Computed values

1. zircon-type VLuO4 in I4_1/amd, external pressure of 6 GPa: PBE0+SOC theoretical Eg (direct) 5.292 eV; vs experiment: VLuO4 (I41/amd) at ambient pressure: band gap = 3.87 eV (luminescence excitation spectra)
2. half-Heusler PtTiGe in F-43m, -3% isotropic strain within the (110) plane: DFT (LDA) theoretical Eg (direct) 1.577 eV
3. trigonal S in P3_221, strained +2.4% in shear between [1-100] and [11-20]: rVV10 theoretical Eg (direct) 1.821 eV
4. monoclinic YLaRbKTe4 in P2/m, -1.6% isotropic strain within the (001) plane: hybrid DFT (HSE06) theoretical Eg (direct) 2.005 eV, strain energy per atom 3.518 meV per atom, average in-plane stress (σxx + σyy)/2 (tensile > 0) -0.929 GPa
5. monoclinic Rb2TeBr4I2 in C2/m: HSEsol theoretical Eg (direct) 2.570 eV
6. monoclinic Mg2Si2P3As in C2: DFT (LDA) theoretical Eg (direct) 1.082 eV
7. rhombohedral PbZnF6 in R-3, uniaxial strain ε = +2% along [1-100]: hybrid DFT (HSE06) theoretical Eg (direct) 4.140 eV, strain energy per atom 0.489 meV per atom, applied uniaxial stress (σ > 0 for tension) 0.524 GPa
8. Mg3Te2S in Cc, at 1.5 GPa: hybrid DFT (HSE06) theoretical Eg (direct) 3.311 eV
9. orthorhombic AlGaYAs3 in C222_1: DFT (r2SCAN) theoretical Eg (direct) 1.530 eV
10. rhombohedral CdCN2 in R-3m, uniaxial strain ε = -1.5% along [11-20]: DFT (r2SCAN) theoretical Eg (direct) 2.791 eV
11. trigonal Sr2CN2F2 in P-3m1, uniaxial strain ε = +0.5% along [1-100]: HISS theoretical Eg (direct) 5.566 eV, strain energy per atom 0.097 meV per atom, applied uniaxial stress (σ > 0 for tension) 0.371 GPa
12. tetragonal Ga5P3As2 in I-4m2, with the lattice vectors of In5P3As2: PBE0 theoretical Eg (direct) 0.486 eV; vs experiment: GaP0.6As0.4 (alloy, F-43m): smallest direct gap = 2.16 eV (polycrystal, 1e+17 carriers per cm³, 300 K, electroreflectance)
13. rhombohedral TaAg3S3Te in R3m: rev-vdW-DF2 theoretical Eg (direct) 2.130 eV
14. rhombohedral HgMgO2 in R-3m, external pressure of 16 GPa: evGW0@r²SCAN theoretical Eg (direct) 3.425 eV
15. orthorhombic N2O in Pnma, external pressure of 1 GPa: HSE06+D3 theoretical Eg (direct) 7.640 eV
16. monoclinic Ba3NF3 in P2_1/m: hybrid DFT (HSE06) theoretical Eg (direct) 2.702 eV
17. rhombohedral PbSrO3 in R-3, with the lattice vectors of BaPbO3: hybrid DFT (HSE06) theoretical Eg (direct) 2.687 eV; vs experiment: unstrained PbSrO3 (Pnma): band gap = 1.76 eV (optical)
18. hexagonal YHBrI in P6_3mc: GW (G0W0 from HSE06) theoretical Eg (direct) 5.296 eV
19. Pt2Ge2TeS in P21, at 5 GPa: DFT (r2SCAN) theoretical Eg (direct) 0.918 eV
20. NH4At in Imm2, +1% biaxial strain in the (001) plane: hybrid DFT (HSE06) theoretical Eg (direct) 3.867 eV
21. orthorhombic CuCsSe in Cmcm, +2.4% uniaxial deformation along [100], cell otherwise fixed: DFT (r2SCAN) theoretical Eg (direct) 1.842 eV
22. Mg2In3GaO8 in R-3m, on the lattice of Cd2In3GaO8: hybrid DFT (HSE06) theoretical Eg (direct) 3.123 eV
23. tetragonal Ga2CS in P-4m2, with the lattice vectors of Al2CS: PBE0 theoretical Eg (direct) 3.668 eV
24. HgCd2Zn3Te6 in P3m1: evGW@r²SCAN theoretical Eg (direct) 1.379 eV
25. rhombohedral AlLuGa2S6 in R3: DD-RSH-CAM theoretical Eg (direct) 2.347 eV
26. RbKSeS in P3m1: hybrid DFT (HSE06) theoretical Eg (direct) 2.433 eV
27. wolframite-type TaScO4, uniaxial strain ε = -2% along [010]: AK13 theoretical Eg (direct) 4.510 eV
28. rhombohedral NaH3N3C3O3Cl in R3m, -1.5% isotropic strain within the (0001) plane: r²SCAN+D4 theoretical Eg (direct) 5.520 eV
29. cristobalite-type AlPO4 in I-4: DFT (r2SCAN) theoretical Eg (direct) 6.487 eV
30. monoclinic Hf3SrBaSe8 in Cm, with the lattice vectors of BaSrHf3S8: r²SCAN+D3(BJ) theoretical Eg (direct) 1.369 eV
31. Mg2ZnHg3Se3Te3 in Cm: DFT (PBEsol) (remark: doubtful: the gap is so narrow that the bands may be crossed or inverted) theoretical Eg (direct) 0.018 eV
32. rock-salt PbSe in Fm-3m, at 4 GPa: HLE17 theoretical Eg (direct) 0.968 eV; vs experiment: PbSe (rocksalt, Fm-3m) at ambient pressure: smallest direct gap = 0.29 eV (300 K, direct)